Computed values

MoLi6O6 in #148 / B1WC / calculated energy band gap: 4.14 eV
Hg3Zn3S4Se2 in P3m1, +1.5% uniaxial strain along [11-20], other dimensions held / HSE / average nearest-neighbor distance ⟨d_NN⟩: 2.466 Å / smallest first-neighbour distance of zinc: 2.344 Å / longest Zn bond length in the first coordination shell: 2.498 Å
InGaMgO4 in R3m, +0.8% biaxial strain in the (0001) plane / r²SCAN / calculated energy band gap: 2.66 eV
Al2Te3 in #109, +3.6% uniaxial strain along [110] / SG4 / V/N: 34.4 Å3/atom
Au2CoSc3 in #123 / LDA / net magnetic moment μ: 0.03 Bohr magnetons per atom
CrPt3Se8 in C2/m / r²SCAN+rVV10 / density of states N(E) averaged over approximately E_F ± 0.4 eV: 0.226 states/eV per atom / spin polarisation of the electronic states near the Fermi level: 10.73 % / maximum local spin moment: 3.029 μ_B
Y3Li2NaS6 in #12 / r²SCAN / aggregate shear-wave velocity V_S: 3.137 km/s / θ_D^el: 373.9 K
Sn2Mg2PAs3 in #38 / PBEsol+D3(BJ) (remark: doubtful: it includes the strain energy of another functional's geometry) / energy per atom referenced to the C2 atomic arrangement: 64.87 meV per atom
Sn4K2SeS7 in #1, +1% biaxial strain in the (010) plane / HSE / longest K bond length in the first coordination shell: 4.077 Å
Ga5N4As in #160 / LDA / density of states N(E) averaged over approximately E_F ± 0.2 eV: 0.076 states/eV per atom
Co2LaGe2 in #139 / HSE / density of states N(E) averaged over approximately E_F ± 0.4 eV: 0.296 states/eV per atom
Al2Zn2Ti2Hf in #12, +2.25% biaxial strain in the (001) plane / rMS-RPBEl (remark: doubtful: the average over energy may be far from the value at the Fermi level itself, and can even change the other way) / density of states N(E) averaged over approximately E_F ± 0.4 eV: 0.731 states/eV per atom
monoclinic AlNbO4 in C2/m, -0.8% uniaxial strain along [010] / r²SCAN / a-axis length: 12.17 Å / lattice parameter b: 3.734 Å / c-axis lattice parameter: 6.492 Å / calculated density: 4.350 g/cm³ / average nearest-neighbor distance ⟨d_NN⟩: 1.857 Å / smallest first-neighbour distance of aluminum: 1.840 Å; vs measured: AlNbO4 (C2/m): a = 12.156, b = 3.735, c = 6.489 Å (X-ray powder diffraction, on the paper's own axes)
Re2WS4Se2 in #187 / mBEEF (remark: doubtful) / net magnetic moment μ: 0.11 Bohr magnetons per atom
TiAg2N2 in #164 / SevenNet-0 (machine-learned potential) / ΔH_f: -0.27 eV atom⁻¹
SnSc3N2 in #194 / HISS / V/N: 14.8 Å3/atom